| compound | space group | case | theory | calculated largest energy gap near the Fermi level [eV] | calculated E_LUMO − E_HOMO [eV] | measured |
|---|---|---|---|---|---|---|
| trigonal GaInP2 | #156 | - | PBEsol+D3 | 0.628 | 0.628 | GaInP2 (alloy, F-43m): band gap 1.9 eV (295 K) |
| trigonal C2SiSn | #156 | - | PW91 | 1.222 | 1.222 | - |
| Ga3AlO6 | Cm | neutral Al-on-Ga antisite (site 1 of 3), 30-atom cell | PBE0@PBE | 5.001 | 5.001 | Al0.5Ga1.5O3 (alloy, monoclinic beta, C2/m): band gap 5.15 eV (film, XPS energy loss onset) |
| W2S3Se | P3m1 | I substituting for Se, 1 in 4 | rev-vdW-DF2 | 0.547 | 0.000 | - |